DFT results

compound	space group	case	theory	remark	result	observed
Eu6AgIn	P-6m2	-	DFT-PBEsol	-	lattice constant a 7.076 Å; lattice constant c 5.626 Å; density 7.723 g/cm³; mean distance to the nearest neighbour 3.397 Å	-
Rb₂CaH₂Cl₂	P4/mmm	-	r2SCAN+D3(BJ)	-	lattice constant a 4.555 Å; density 2.388 g/cm³; mean distance to the nearest neighbour 2.677 Å	-
IrMn	P4/mmm	(001) in-plane biaxial strain of +2.4%	DFT-PBEsol	-	lattice constant a 2.728 Å; lattice constant c 3.504 Å; density 15.74 g/cm³; mean distance to the nearest neighbour 2.606 Å; shortest distance from Ir to its first shell of neighbours 2.606 Å; longest distance from Ir to its first shell of neighbours 2.728 Å	unstrained IrMn (P4/mmm): a = 2.726, c = 3.643 Å (diffraction)
demicheleite-(I) (BiSI)	Pnma	-1.5% uniaxial strain along [100]	r2SCAN+D3(BJ)	-	lattice constant a 8.475 Å; lattice constant b 4.178 Å; lattice constant c 10.45 Å; density 6.605 g/cm³; mean distance to the nearest neighbour 2.801 Å; shortest distance from S to its first shell of neighbours 2.595 Å	BiSI (Pnma): a = 8.513, b = 4.176, c = 10.262 Å (powder X-ray diffraction, on the paper's own axes); unstrained BiSI (paraelectric phase I, Pnma): density 6.6 g/cm³
InBAsSb	Pmm2	-	DFT-r2SCAN	-	lattice constant a 3.460 Å; lattice constant b 4.072 Å; lattice constant c 6.488 Å; density 5.855 g/cm³; mean distance to the nearest neighbour 2.298 Å	-
La₂TiCoO₆	Fm-3m	under an applied pressure of 8 GPa	DFT-r2SCAN	doubtful: the run may have ended in a false, metastable or unconverged electronic or spin state	lattice constant a 7.723 Å; density 6.930 g/cm³; mean distance to the nearest neighbour 2.076 Å; shortest distance from Co to its first shell of neighbours 1.955 Å; longest distance from Co to its first shell of neighbours 1.955 Å; change in volume -3.788 %	-
Au₃Cu₃Sn₂	Amm2	+3% [100] uniaxial strain	DFT-PBEsol	-	lattice constant a 4.469 Å; lattice constant b 6.020 Å; lattice constant c 9.835 Å; density 12.79 g/cm³; mean distance to the nearest neighbour 2.669 Å; shortest distance from Sn to its first shell of neighbours 2.723 Å	-
LaFe₃B₄O₁₂	R32	-	DFT-r2SCAN	not the ground state	lattice constant a 9.649 Å; lattice constant c 7.636 Å; density 4.383 g/cm³; mean distance to the nearest neighbour 1.516 Å; shortest distance from B to its first shell of neighbours 1.370 Å; longest distance from B to its first shell of neighbours 1.385 Å	a = 9.592, c = 7.597 Å (diffraction)
La2PbS4	I-42d	-	DFT-PBE	-	lattice constant a 8.831 Å; lattice constant c 8.778 Å; density 5.951 g/cm³; mean distance to the nearest neighbour 2.923 Å; shortest distance from Pb to its first shell of neighbours 3.003 Å; longest distance from Pb to its first shell of neighbours 3.180 Å	-
Ni₄GeSi₃	Pm	+0.8% [001] uniaxial strain	DFT-PBE	-	lattice constant a 5.211 Å; lattice constant b 3.392 Å; lattice constant c 5.718 Å; density 6.434 g/cm³; mean distance to the nearest neighbour 2.304 Å; shortest distance from Si to its first shell of neighbours 2.281 Å	-
Sr₃VMnO₈	R3m	(0001) in-plane biaxial strain of +1%	DFT-PBEsol	-	lattice constant a 5.591 Å; lattice constant c 19.98 Å; density 4.575 g/cm³; mean distance to the nearest neighbour 1.873 Å; shortest distance from V to its first shell of neighbours 1.691 Å; longest distance from V to its first shell of neighbours 1.717 Å	-
orthorhombic BaTiO₃	-	-	DFT-PBE	-	lattice constant a 3.980 Å; lattice constant b 5.773 Å; lattice constant c 5.818 Å; density 5.794 g/cm³; mean distance to the nearest neighbour 2.069 Å	a = 3.983, b = 5.675, c = 5.692 Å (neutron diffraction, on the paper's own axes); BaTiO3 (P4mm): density 6.017 g/cm³ (theoretical (fully dense) density)